Computed values

As measured, ZrB2 (P6/mmm) has a C33 of 436 GPa (single crystal, 300 K, rectangular parallelepiped resonance), a C44 of 248 GPa (hexagonal) and a C66 of 255.4 GPa (single crystal, 300 K, rectangular parallelepiped resonance). We ran revPBE+D3 on AlB2-type ZrB2 and found that its elastic constant C33 is 460 GPa, its elastic constant C44 is 281 GPa and its elastic constant C66 is 278 GPa.

In experiments on AlSb (F-43m), the band gap is 1.65 eV (zincblende). When AlSb (r2SCAN+rVV10 optimized structure) is calculated with QSGW with the vertex, the calculated band gap is 2.02 eV.

We ran DFT (PBE) on Cd12Ge17B8O58 (space group P-4, tetragonal) and found that its formation energy is -1.67 eV/atom.

When Ta2C (P-3m1) is measured, the formation enthalpy is -51 kcal/mol (298 K). We ran MACE-MPA-0 (a learned potential that was trained on PBE), at its own relaxed structure and not DFT's on α-Ta2C (space group P-3m1) and found that its formation energy is -0.59 eV/atom.

In experiments on Ag8GeS6 (Pna21), a = 15.147, b = 7.469, c = 10.584 Å (powder X-ray diffraction, on the paper's own axes). When argyrodite Ag8GeS6 is calculated with r2SCAN+D4, the lattice constant a is 15.104 Å, the lattice constant b is 7.421 Å and the lattice constant c is 10.545 Å.

When vaesite (NiS2) is calculated with vdW-DF3-opt2, the elastic constant C33 is 159 GPa, the elastic constant C44 is 56.5 GPa and the elastic constant C66 is 56.5 GPa.

In the lab, FeP4 (P21/c) shows a band gap of 0.32 eV (monoclinic, 300 K, thermal gap, twice the resistivity activation energy, resistivity vs temperature). When α-FeP4 (space group P21/c, monoclinic) (using the r²SCAN-relaxed structure) is calculated with TASK, the calculated least direct gap is 1.36 eV.

We ran r2SCAN0 on LiYbW2O8 (space group P2/c) and found that its formation energy is -2.68 eV/atom.

In experiments on TbVO4 (I41/amd), the volume is 13.44 Å³/atom (diffraction). When zircon TbVO4 is calculated with vdW-DF3-opt2, the volume is 13.4 Å³/atom.

In experiments on Li (Im-3m), the C44 is 8.78 GPa (bcc, single crystal, 298 K). When bcc Li is calculated with DFT (PBEsol), the elastic constant C33 is 14.7 GPa, the elastic constant C44 is 11.3 GPa and the elastic constant C66 is 11.3 GPa.

When LaAl (space group Cmcm, orthorhombic) is calculated with revPBE+D3, the formation energy is -0.39 eV/atom.

When KEuPSe4 (space group P21/m) is calculated with revPBE, the formation energy is -0.96 eV/atom.